First-principles data

| compound | symmetry | system | functional | remark | result | measured |
|---|---|---|---|---|---|---|
| Nd2SbO2 | I4/mmm, no. 139 | under biaxial strain of -2% in the (110) plane | PET-OMat-S (machine-learned potential) | - | elastic strain energy 7.812 meV atom⁻¹; mean in-plane stress (negative in compression) -2.916 GPa | - |
| CdSnS2 | P4mm | - | rev-vdW-DF2 | - | formation energy from the elements -0.4 eV atom⁻¹ | - |
| GaIn2AsSb2 | Imm2, no. 44 | under biaxial strain of +1.2% in the (010) plane | r2SCAN | - | elastic strain energy 2.707 meV atom⁻¹; mean in-plane stress (negative in compression) 1.187 GPa | - |
| Cr2Mo2SrO9 | I4/mmm, no. 139 | - | PBE+U | - | magnetic moment per atom 0.6 μ_B/atom | - |
| MnTe | P63/mmc, no. 194 | - | LDA | - | near-Fermi-level density of states (DOS, window half-width ≈ 0.2 eV) 0.792 states/eV per atom; Fermi velocity averaged over the Fermi surface 2.123 10⁵ m/s; largest on-site spin moment 2.644 μ_B; shear modulus (VRH average) 30.37 GPa; Hill Young's modulus E_H 76.20 GPa; Poisson's ratio ν_H in the Hill approximation 0.255 | ordered moment 4.62 μB (for Mn, at 2 K, by neutron diffraction, on a single crystal); MnTe (F-43m): Young's modulus 34 GPa (film, nanoindentation on the) |
| MgNaKF4 | I4mm, no. 107 | under biaxial strain of -2.4% in the (001) plane | PBE+rVV10L | - | electron effective mass 0.57 m_0 | - |
| Pb2SSe | - | two-dimensional structure | PBE | - | average in-plane Young's modulus of the sheet 33.07 N/m | - |
| WMoO6 | Imma | +1.5% biaxial strain in the (001) plane | HSE06@PBE | - | calculated bandgap energy 1.8 eV | - |
| Y5LaO9 | Cm, no. 8 | - | PW91 | - | calculated direct gap E_g,dir 3.991 eV | - |
| Co2Al2WTi | Imm2, no. 44 | - | PBE | - | cell volume per atom 13 Å3/atom | - |
| Ti2YLaO6 | Pm, no. 6 | - | PBE | - | magnetic moment per atom 0.2 μ_B/atom | - |
| Hf2SrBaO6 | Pm, no. 6 | keeping the BaSrTi2O6 lattice | PBE | doubtful | calculated bandgap energy 3.7 eV | - |
| wurtzite GaN | P63mc | +1.5% biaxial strain in the (0001) plane, other dimensions held | GFN1-xTB (tight binding) | without LO-TO splitting | maximum zone-center phonon frequency (no LO-TO splitting) 448 cm⁻¹ | unstrained GaN (P63mc): highest zone-centre phonon 692 cm⁻¹ (300 K, inelastic x-ray scattering) |
| SiO2 | Ima2 | - | PBEsol | - | unit cell dimension a 9.831 Å; b-axis length 8.637 Å; lattice parameter c 5.147 Å; crystallographic density D_x 1.826 g/cm^3; mean nearest-neighbour distance 1.615 Å; shortest O nearest-neighbour distance 1.609 Å | SiO2 (hexagonal): density 2650 kg/m³ (298 K) |
| VNb2CN2 | P-6m2 | - | PBEsol | - | formation energy from the elements -0.9 eV atom⁻¹ | - |
| HgPbTe2 | R-3m, no. 166 | - | PBE | - | K_0 42 GPa | - |
| Au2AgSb2 | I4/mmm, no. 139 | - | PET-MAD-S 1.6 (machine-learned potential) | - | formation energy from the elements 0.2 eV atom⁻¹ | - |
| Si5C4Ge | Cm | +1% uniaxial strain along [100], other dimensions held | PBE | - | calculated bandgap energy 0.0 eV | - |
| CuNiCl4 | Cmmm | - | PBEsol | - | cell volume per atom 19 Å3/atom | - |
| InSbSeTe2 | - | two-dimensional structure, isotropic in-plane strain of +1.5% | HSE06@PBE | - | calculated bandgap energy 0.9 eV | - |
| Li4Fe3CoO8 | R-3m | -0.5% uniaxial strain along [0001] | PET-OMat-S (machine-learned potential) | - | cell volume per atom 9 Å3/atom | - |
| Sn2GeSi | P3m1, no. 156 | - | PBEsol | - | near-Fermi-level density of states (DOS, window half-width ≈ 0.2 eV) 0.256 states/eV per atom | - |
| ScCuCs2Cl6 | P-3m1, no. 164 | - | PBEsol | - | electron effective mass 1.49 m_0 | - |
| MnP-type NiSi | Pnma | at 5 GPa | PBEsol | - | cell volume per atom 11 Å3/atom | NiSi (Pnma) at ambient pressure: volume 12.10 Å³/atom (diffraction) |